- Ca2ZnAsN (#11), (001) slab: r2SCAN meta-GGA surface energy γ 0.75 J m-2
- Ac4AsTe3 (#65): r2SCAN meta-GGA atomic volume 36.7 Å³/atom
- Nb2O2(Se2O5)(SeO3)2 (#7), F replacing O: the study of a defect in HSE06 (with r2SCAN+rVV10's lattice and size correction) HSE06 defect acceptor level above the VBM 2.73 eV, HSE06 depth of the defect's deepest level from the nearer band edge 1.34 eV, dopant donor level below the CBM (HSE06) 1.34 eV
- NaGdTiO4 (Pbcm): r2SCAN meta-GGA magnetic moment per atom 0.00 μB per atom
- monoclinic wolframite-type copper tungstate, double counting: following, kelvin: 600: r2SCAN+DMFT at 600 K magnetic-ion character at the poorer band edge in DMFT, set to 0 if gapless or if a wide band determines the gap 55 %
- orthorhombic yttrium indium oxide: r2SCAN meta-GGA atomic volume 12.9 Å³/atom [measured: YInO3 (P63cm): volume = 13.86 Å³/atom (diffraction)]
- Hf3TiN2 (Amm2), (102) surface: r2SCAN meta-GGA surface energy γ 2.24 J m-2
- NaTaWO6 (#74): r2SCAN meta-GGA incompressibility 127 GPa
- CaTa2O6 (calcium metatantalate) (#62): r2SCAN meta-GGA magnetic moment per atom 0.00 μB per atom
- MgZn2Se3 (Cc), (010) surface: the study of adsorption in HSE06+D4 (starting from r2SCAN+rVV10's structures) HSE06+D4 adsorption energy of oxygen 1.85 eV, HSE06+D4 adsorption energy of sulfur 0.47 eV, HSE06-D4 adsorption energy of O relative to that of S 1.382 eV
- ZrMoGe (Pnma): r2SCAN+rVV10 theoretical band gap Eg 0.00 eV
- GaSiO3 (#15): r2SCAN+rVV10, without spin-orbit coupling, over all directions me* 1.98 m_0
- Na2HfSi2O7 (#2), (1-10) slab: r2SCAN+rVV10 electron affinity (semilocal DFT) 1.09 eV, depth of the valence band maximum below the vacuum level in semilocal DFT 6.53 eV
- In8Ga7Al16RuO48 (#5): r2SCAN meta-GGA (remark: the magnetic order is undecided) magnetic moment per atom 0.01 μB per atom
- WMo (Fd-3m), (110) surface, slab: large: RPBE RPBE adsorption energy of CO -1.65 eV
- ordered AlTe0.5Se0.5 (#187): r2SCAN+rVV10 incompressibility 28 GPa
- Al2BiP (#122), Ag replacing Al: the study of a defect (r2SCAN+rVV10, against HSE06's band edges) defect formation energy E_f (EF at midgap, most favorable chemical potentials) 1.89 eV
- Sc2SiP (#63): r2SCAN+rVV10 magnetic moment per atom 0.00 μB per atom
- V2GaC (P63/mmc), interstitial F: revTPSS single-atom fluorine binding energy in the host 0.99 eV, relaxation volume of one F interstitial 9.7 Å3, Δμ_tot of the cell upon incorporation of a single F atom 0.00 μB
- Ti2AlGe3 (#38), (001) slab: r2SCAN meta-GGA E_ads(O) from r2SCAN -0.002 eV
- Mg2ZnP2 (#156): HSE06 hybrid DFT theoretical smallest direct gap 2.12 eV, density 3.18 g/cc, energy above the lowest-energy combination of other phases 12 meV/atom
- CaCo2P2 (I4/mmm), (103) surface: RPBE oxygen adsorption energy calculated with the RPBE functional -0.96 eV
- Ta4BeB3 (#25): r2SCAN meta-GGA magnetic moment per atom 0.00 μB per atom
- CaZn(CO3)2 (R-3): HSE06 hybrid DFT theoretical band gap Eg 6.13 eV